DFT results

When Hf2VTiO8 (C222) is calculated with r²SCAN, the magnetic moment is 0.08 Bohr magnetons per atom.
We ran PBE on Cr2 Tl1 (I4/mmm, no. 139) (+1% strain applied along the [001] axis) and found that its volume is 15.4 Å^3/atom.
We ran PBEsol on Ca1 O6 Zn5 (R3, no. 146) and found that its B0 is 124 GPa.
We ran PBEsol on B2 RuAl (biaxial ε∥ = +0.75%, (111) plane) and found that its lowest zone-centre optic mode frequency (negative when imaginary) is 310.9 cm⁻¹.
When Ni3 Pb1 S2 Sn1 (R-3m, no. 166) (biaxial ε∥ = +2.4%, (0001) plane) is calculated with PBE, the lattice constant a is 5.657 Å, the c lattice constant is 13.59 Å, the theoretical density is 7.488 g cm⁻³, the mean NN distance is 2.368 Å, the smallest first-neighbour distance of tin is 2.829 Å and the longest Sn–X distance (X = first-shell neighbor) is 2.829 Å.
We ran r²SCAN on Co3 Ge2 Si1 Ti3 (P-62m, no. 189) and found that its electronic density of states near the Fermi level (within about 0.2 eV) is 0.637 states/eV per atom, its spin polarization near EF is 13.61 % and its largest on-site spin moment is 0.419 μ_B.
We ran PET-OMat-S (machine-learned potential) on As4 Ga5 P1 (I-4, no. 82) and found that its lowest zone-centre optic mode frequency (negative when imaginary) is 86.36 cm⁻¹.
When Ir1 Pt1 Si2 (P2_1/m, no. 11) (biaxial ε∥ = +1.5%, (010) plane) is calculated with PET-MAD-S 1.6 (machine-learned potential), the energy difference ΔE with respect to the unstrained lattice is 6.934 meV per atom and the mean in-plane stress (negative in compression) is 4.980 GPa.
We ran PBE on Li1 Pd1 Pt6 (P4/mmm, no. 123) (uniaxial ε_[001] = -3%, ε⊥ = 0) and found that its electronic density of states near the Fermi level (within about 0.2 eV) is 1.015 states/eV per atom, its energy difference ΔE with respect to the unstrained lattice is 12.44 meV per atom and its uniaxial stress σ (positive in tension) is -8.946 GPa.
When Co2NCl (P3m1) is calculated with PET-OMat-S (machine-learned potential), the formation enthalpy is -0.02 eV atom⁻¹.
When Ga1 In3 N4 (Pm, no. 6) (biaxial ε∥ = +1%, (001) plane) is calculated with GFN1-xTB (tight binding), the energy difference ΔE with respect to the unstrained lattice is 1.407 meV per atom and the mean in-plane stress (negative in compression) is 1.379 GPa.
When Fe2 S3 (R-3c, no. 167) (+1.5% strain applied along the [0001] axis) is calculated with PBEsol, the lattice constant a is 5.741 Å, the c lattice constant is 13.92 Å, the theoretical density is 5.213 g cm⁻³, the mean NN distance is 2.215 Å, the smallest first-neighbour distance of sulfur is 2.215 Å and the longest S–X distance (X = first-shell neighbor) is 2.236 Å. When unstrained Fe2 S3 (phase not stated) is measured, the density is 4.3 g/cm³ (given as specific gravity).
When Co1 Cs2 O6 Ti2 (C222_1, no. 20) is calculated with r²SCAN, the largest on-site spin moment is 2.620 μ_B.
When Ag1 Bi1 O7 V2 (C2, no. 5) is calculated with PET-OMAD-S (machine-learned potential), the volume is 14.8 Å^3/atom.
We ran r²SCAN on wurtzite InAs and found that its volume is 28.5 Å^3/atom. Measurements on InAs (F-43m) find a volume of 27.79 Å³/atom (diffraction).
When Ge2 Se3 Sn1 (P-3m1, no. 164) is calculated with PBE, the theoretical density is 5.721 g cm⁻³, the mean NN distance is 2.871 Å, the lattice constant a is 4.087 Å, the c lattice constant is 10.05 Å and the avg. NN distance at the Se site (6 neighbors) is 2.895 Å.